Calculated properties

Ti2TaSn (P4/mmm) | PET-OMat-S (machine-learned potential) (remark: without LO-TO splitting) | highest phonon wavenumber at q = 0 (without LO–TO splitting) 242 cm⁻¹
GaScSeTe2 (R-3m) | r2SCAN+rVV10 (remark: without LO-TO splitting) | highest phonon wavenumber at q = 0 (without LO–TO splitting) 235 cm⁻¹
TiNb3 (P4/nmm) | PET-MAD-S 1.6 (machine-learned potential) (remark: without LO-TO splitting) | highest phonon wavenumber at q = 0 (without LO–TO splitting) 229 cm⁻¹
MgCN2 (R-3m), biaxially strained by -1% in the (0001) plane | PBEsol (remark: without LO-TO splitting) | highest phonon wavenumber at q = 0 (without LO–TO splitting) 2156 cm⁻¹
NiCu3Ag2 (P-3m1), +2% uniaxial strain along [0001] | HSE06 (remark: without LO-TO splitting) | highest phonon wavenumber at q = 0 (without LO–TO splitting) 241 cm⁻¹
MgAg2SiS4 (P-42m) | PBEsol (remark: without LO-TO splitting) | highest phonon wavenumber at q = 0 (without LO–TO splitting) 490 cm⁻¹
wurtzite GaN (P63mc), +3% biaxial strain in the (10-10) plane, other dimensions held | PBEsol (remark: without LO-TO splitting) | highest phonon wavenumber at q = 0 (without LO–TO splitting) 621 cm⁻¹; vs experiment: unstrained GaN (P63mc): highest zone-centre phonon = 692 cm⁻¹ (300 K, inelastic x-ray scattering)
YInS2 (R3m) | MACE-MPA-0 (machine-learned potential) (remark: without LO-TO splitting) | highest phonon wavenumber at q = 0 (without LO–TO splitting) 255 cm⁻¹
Mo6IrAl (P4/mmm) | PBEsol (remark: without LO-TO splitting) | highest phonon wavenumber at q = 0 (without LO–TO splitting) 342 cm⁻¹
Al3BAs3Sb (P3m1) | MACE-MPA-0 (machine-learned potential) (remark: without LO-TO splitting) | highest phonon wavenumber at q = 0 (without LO–TO splitting) 427 cm⁻¹
Ag2BrI (P42cm) | r2SCAN+D3(BJ) (remark: without LO-TO splitting) | highest phonon wavenumber at q = 0 (without LO–TO splitting) 244 cm⁻¹
TiTa2Si2C5 (P3m1) | PET-MAD-S 1.6 (machine-learned potential) (remark: without LO-TO splitting) | highest phonon wavenumber at q = 0 (without LO–TO splitting) 828 cm⁻¹